{"formula": "Ca2In2O5", "sg": "C2/c", "xc": "SevenNet-l3i5 (machine-learned potential)", "Θ_D (elastic) [K]": 406.3}
{"formula": "ZnSiN2", "sg": "R-3m", "case": "-3% biaxial strain in the (0001) plane, other dimensions held", "xc": "DFT-PBE", "static ε_r": 35.1}
{"formula": "LaScAl2O6", "sg": "I-42m", "case": "at 1.5 GPa", "xc": "DFT-r2SCAN", "unit-cell parameter a [Å]": 5.214, "c lattice constant [Å]": 7.440, "density [g cm⁻³]": 5.482, "mean nearest-neighbour (NN) spacing [Å]": 1.972, "average nearest-neighbor distance at the 4-coordinate Sc site [Å]": 2.175}
{"formula": "Ag2AuCl3", "sg": "P-3m1", "xc": "r2SCAN+SOC", "remark": "doubtful: it includes the strain energy of another functional's geometry", "formation energy per atom [eV atom⁻¹]": -0.36}
{"formula": "Hf3WO8", "sg": "P-4m2", "xc": "DFT-PBEsol", "atomic volume [Å³ per atom]": 10.5}
{"formula": "Ga2AlAs3", "sg": "I-4m2", "case": "+3% uniaxial strain along [110]", "xc": "TPSS", "E_strain [meV/atom]": 4.938, "uniaxial stress σ (positive in tension) [GPa]": 2.386}
{"formula": "indium(III) antimonide", "case": "+2% isotropic strain within the (111) plane", "xc": "DFT-HSE06", "remark": "doubtful: the gap is so narrow that the bands may be crossed or inverted", "computed direct gap E_g,dir [eV]": 0.101, "expt.": "unstrained InSb (F-43m): band gap = 0.16 eV"}
{"formula": "Li4V2Ga", "sg": "Pbam", "xc": "DFT-PBE", "largest atomic spin magnetic moment [μB]": 2.150}